* tetragonal WS in I41md: PET-MAD-S 1.6 (machine-learned potential) (remark: without LO-TO splitting) highest Γ-point phonon frequency 410 cm⁻¹
* Y3Fe2Zn in P4/mmm: DFT-LDA near-Fermi-level density of states (DOS, window half-width ≈ 0.2 eV) 1.335 states/eV per atom, spin polarisation near the Fermi level -45.65 %, largest local spin magnetic moment μ_spin 2.097 Bohr magnetons
* cubic NaLiTe in F-43m: SevenNet-0 (machine-learned potential) ΔEf -0.96 eV atom⁻¹
* cubic ZnO in F-43m: mBEEF average volume per atom 12.1 Å³/atom; vs experimental value: ZnO (P63mc): volume 11.90 Å³/atom (298 K, diffraction)
* trigonal CGe8Si3 in P3m1: MS2 (remark: doubtful: it includes the strain energy of another functional's geometry) ΔEf 0.28 eV atom⁻¹
* tetragonal YMn2Ga2C in P4/mmm, -3% uniaxial deformation along [100]: MACE-MPA-0 (machine-learned potential) (remark: without LO-TO splitting) highest Γ-point phonon frequency 543 cm⁻¹
* orthorhombic Mg2PN3 in Cmc21, under biaxial strain of -1% in the (100) plane: HSE06+BSE Eb (lowest direct exciton) 0.589 eV, BSE refractive index at 589 nm 2.152
* tetragonal KMgBN2 in I-4m2: DFT (PBEsol) (remark: doubtful) directional harmonic mean hole mass ⟨1/mh*⟩⁻¹ 3.219 m_e